Crystal	Symmetry	Theory	Remark	Result	measured
monoclinic HoTiO3Cl	C2/m	HSE06	4f levels left out	theoretical direct band gap 4.94 eV; theoretical band gap in the presence of spin-orbit coupling 4.89 eV	-
tetragonal PrPO4	I41/amd	HSE06	4f levels left out	theoretical direct band gap 7.29 eV; theoretical band gap in the presence of spin-orbit coupling 7.20 eV	-
Sr6SnO8	Fm-3m	HSE06	-	theoretical direct band gap 4.05 eV; theoretical band gap in the presence of spin-orbit coupling 3.96 eV	-
orthorhombic CsTbZnSe3	Cmcm	HSE06	4f levels left out	theoretical direct band gap 3.06 eV	-
monoclinic ZnMoO4	P2/c	HSE06	-	theoretical direct band gap 3.78 eV; theoretical density 5.67 g/cc; decomposition energy ΔE_d (compound minus competing phases) 45 meV/atom	band gap 3.22 eV (wolframite); ZnMoO4 (P-1): density 4.34 g/cm³
monoclinic ordered AgGaTe0.5Se1.5	C2	HSE06	-	theoretical direct band gap 1.32 eV; theoretical band gap in the presence of spin-orbit coupling 1.22 eV	-
rhombohedral ScInTe3	R3m	HSE06	-	theoretical direct band gap 1.27 eV; theoretical band gap in the presence of spin-orbit coupling 0.81 eV	-
orthorhombic Na2PbI4	Cmmm	HSE06	-	theoretical direct band gap 3.74 eV	-
Sr3V2O8	R-3	r2SCAN	-	theoretical direct band gap 4.26 eV	Sr3V2O8 (rhombohedral, R-3m): optical gap 3.85 eV (fundamental absorption boundary, optical absorption)
rhombohedral ZnMnSiO4	R-3	r²SCAN+U	-	theoretical direct band gap 2.86 eV	-
tetragonal Ca2OSe	P4/nmm	HSE06	-	theoretical direct band gap 3.49 eV	-
monoclinic Cu2CdSnTe3Se	Cm	HSE06	-	theoretical direct band gap 0.65 eV; theoretical band gap in the presence of spin-orbit coupling 0.49 eV	-
monoclinic AgZnInSe3	Cm	HSE06	-	theoretical direct band gap 0.92 eV	-
AgZn2InO4	I-42m	HSE06	-	theoretical direct band gap 1.17 eV	-
Bi(SO4)F3	P212121	HSE06+D3	-	theoretical direct band gap 2.73 eV; theoretical density 4.63 g/cc; decomposition energy ΔE_d (compound minus competing phases) 270 meV/atom	-
rhombohedral CdIn4Sb4S	R3m	HSE06	-	theoretical direct band gap 0.28 eV	-
Li2BaSrH6	Fm-3m	HSE06	-	theoretical direct band gap 3.07 eV; theoretical density 3.44 g/cc; decomposition energy ΔE_d (compound minus competing phases) 7 meV/atom	-
orthorhombic KCaBr3	Pnma	HSE06	-	theoretical direct band gap 5.98 eV	-
monoclinic KCr3S5	C2/m	HSE06	-	theoretical direct band gap 2.13 eV	-
rhombohedral Mg2MnWO6	R3	HSE06	-	theoretical direct band gap 3.05 eV; theoretical band gap in the presence of spin-orbit coupling 2.92 eV	-
tetragonal ordered Cd0.5Zn0.5Te	I-42d	r²SCAN+rVV10	-	theoretical direct band gap 1.45 eV	-
tetragonal Zn3Mn9O16	P-4m2	HSE06	-	theoretical direct band gap 2.81 eV	-
monoclinic ScGaO3	C2/m	HSEsol	-	theoretical direct band gap 5.37 eV; theoretical density 4.69 g/cc; decomposition energy ΔE_d (compound minus competing phases) 2 meV/atom	-
tetragonal PtTe	P42/m	r²SCAN+rVV10	-	theoretical direct band gap 0.47 eV	-
monoclinic In5As3Se3	Cm	HSE06	-	theoretical direct band gap 1.01 eV; theoretical band gap in the presence of spin-orbit coupling 0.89 eV; theoretical density 5.28 g/cc; decomposition energy ΔE_d (compound minus competing phases) 15 meV/atom	-
rhombohedral Ga3VO7	R3m	HSE06	-	theoretical direct band gap 5.02 eV	-
rhombohedral CdAlBiTe	R3m	HSE06	-	theoretical direct band gap 0.56 eV; theoretical band gap in the presence of spin-orbit coupling 0.00 eV	-
alpha-SnS	-	HSE06	-	theoretical direct band gap 1.32 eV	smallest direct gap 1.3 eV (orthorhombic, approximate)
pyrite PtP2	-	HSE06	-	theoretical direct band gap 2.12 eV; theoretical band gap in the presence of spin-orbit coupling 1.68 eV	-
orthorhombic Ca2PtN2	Immm	HSE06	-	theoretical direct band gap 1.51 eV; theoretical band gap in the presence of spin-orbit coupling 0.63 eV	-
tetragonal SmBiOS2	P4/nmm	HSE06	4f levels left out	theoretical direct band gap 1.15 eV	-
orthorhombic MgZn2O3	Cmc21	HSE06	-	theoretical direct band gap 3.45 eV	MgZn2O3 (alloy, P63mc): band gap 3.99 eV (film, optical transmission)